First-principles data

Q: What does PBEsol+SOC give for HfCo6Zn5 (Cmmm)?
A: The density of electronic states g(E) within roughly 0.4 eV on either side of the Fermi level is 1.197 states/eV per atom.

Q: What does HSE06 give for SrPdAg4 (P-6m2, hexagonal)?
A: The density of electronic states g(E) within roughly 0.4 eV on either side of the Fermi level is 0.250 states/eV per atom.

Task: estimate the r2SCAN+SOC result for a neutral Sb-on-Rh antisite (11-fold site) in SrRh6SbAs3 (P-6m2) (33-atom cell).
Answer: density of electronic states g(E) within roughly 0.4 eV on either side of the Fermi level 0.493 states/eV per atom

Task: estimate the r2SCAN+SOC result for Sc substituting for Nb in NbPt6In (P4/mmm) (1 in 4).
Answer: density of electronic states g(E) within roughly 0.4 eV on either side of the Fermi level 0.405 states/eV per atom

Task: estimate the PBEsol result for Ti4MoC4N (R-3m, rhombohedral).
Answer: density of electronic states g(E) within roughly 0.4 eV on either side of the Fermi level 0.332 states/eV per atom

Q: What does HSE06 give for Zr substituting for Nb (site 3 of 3) in Nb5Ru6Pt (C2/m) (1 in 10)?
A: The density of electronic states g(E) within roughly 0.4 eV on either side of the Fermi level is 0.375 states/eV per atom.

Q: What does rev-vdW-DF2 give for neutral antisite Sn on the Te sublattice in SnTe2 (P-3m1, trigonal) (periodic cell with 27 atoms)?
A: The density of electronic states g(E) within roughly 0.4 eV on either side of the Fermi level is 0.615 states/eV per atom.

Q: What does BEEF-vdW give for a neutral In vacancy (site 3 of 6) in In6Ga2N5As3 (P3m1, trigonal) (periodic cell with 48 atoms)?
A: The density of electronic states g(E) within roughly 0.4 eV on either side of the Fermi level is 0.242 states/eV per atom.

Q: What does AM05 give for Nb substituting for Pt in B20 PtAl (P213) (1 in 16)?
A: The density of electronic states g(E) within roughly 0.4 eV on either side of the Fermi level is 0.328 states/eV per atom.

Task: estimate the HSE12 result for Ti3InN (Cmmm).
Answer: density of electronic states g(E) within roughly 0.4 eV on either side of the Fermi level 0.415 states/eV per atom

Task: estimate the r2SCAN result for Ta2Nb2Ru5Co (Cm, monoclinic).
Answer: density of electronic states g(E) within roughly 0.4 eV on either side of the Fermi level 0.563 states/eV per atom and mixing energy relative to Nb4Ru5Co and Ta4Ru5Co in the C2/m structure 0.585 meV atom⁻¹

Q: What does HSE06 give for In substituting for Sc in ScSnTe (P4/nmm) (1 in 8)?
A: The density of electronic states g(E) within roughly 0.4 eV on either side of the Fermi level is 0.366 states/eV per atom.

Q: What does r2SCAN+D3(BJ)+SOC give for Mo5Ag2 (I4/mmm, tetragonal)?
A: The density of electronic states g(E) within roughly 0.4 eV on either side of the Fermi level is 0.784 states/eV per atom.

Task: estimate the r2SCAN-L result for neutral antisite Nb on the Ru sublattice (13-fold site) in NbRu3Si2 (P4/mmm, tetragonal) (periodic cell with 24 atoms).
Answer: density of electronic states g(E) within roughly 0.4 eV on either side of the Fermi level 0.500 states/eV per atom

Q: What does HSE06 give for a C atom occupying a S lattice site (6-fold site) in Nb3S4 (P63/m, hexagonal) (1/16 substitution)?
A: The density of electronic states g(E) within roughly 0.4 eV on either side of the Fermi level is 0.310 states/eV per atom.

Task: estimate the PBEsol result for SrNiGe2 (P2/m, monoclinic).
Answer: density of electronic states g(E) within roughly 0.4 eV on either side of the Fermi level 0.501 states/eV per atom

Task: estimate the r2SCAN result for CuGeAsS (R3m).
Answer: density of electronic states g(E) within roughly 0.4 eV on either side of the Fermi level 0.089 states/eV per atom

Q: What does LDA give for Ni (Fm-3m)?
A: The density of electronic states g(E) within roughly 0.4 eV on either side of the Fermi level is 1.500 states/eV per atom, the spin polarization ratio near the Fermi energy is -69.12 % and the largest single-site spin moment (m_max) is 0.619 Bohr magnetons.
In experiments on it, the ordered moment is 0.62 μB (for Ni, neutron scattering).

Q: What does HSE06 give for a neutral Cr vacancy in CrAg3S4 (I-42m, tetragonal) (periodic cell with 32 atoms)?
A: The density of electronic states g(E) within roughly 0.4 eV on either side of the Fermi level is 0.366 states/eV per atom and the largest single-site spin moment (m_max) is 1.975 Bohr magnetons.

Task: estimate the PBEsol result for an Au atom occupying an Ag lattice site (next to 2 Ag, 5 Al and 5 Cu) in AgCu2Al (Pm, monoclinic) (doped with 25% gold).
Answer: density of electronic states g(E) within roughly 0.4 eV on either side of the Fermi level 0.270 states/eV per atom

Task: estimate the r2SCAN+SOC result for a Sb atom occupying an Al lattice site in Nb2AlC MAX phase (P63/mmc, hexagonal) (1/8 substitution).
Answer: density of electronic states g(E) within roughly 0.4 eV on either side of the Fermi level 0.372 states/eV per atom

Task: estimate the PBEsol result for a Mn atom occupying a vanadium lattice site in NbVW2 (F-43m, cubic) (1/8 substitution).
Answer: density of electronic states g(E) within roughly 0.4 eV on either side of the Fermi level 0.755 states/eV per atom

Q: What does optB88-vdW give for neutral antisite Mg on the Ag sublattice in Ca3Mg2Ag (P4/mmm, tetragonal) (periodic cell with 24 atoms)?
A: The density of electronic states g(E) within roughly 0.4 eV on either side of the Fermi level is 0.785 states/eV per atom.

Task: estimate the LDA result for TiPt4S3Se7 (P3m1).
Answer: density of electronic states g(E) within roughly 0.4 eV on either side of the Fermi level 0.276 states/eV per atom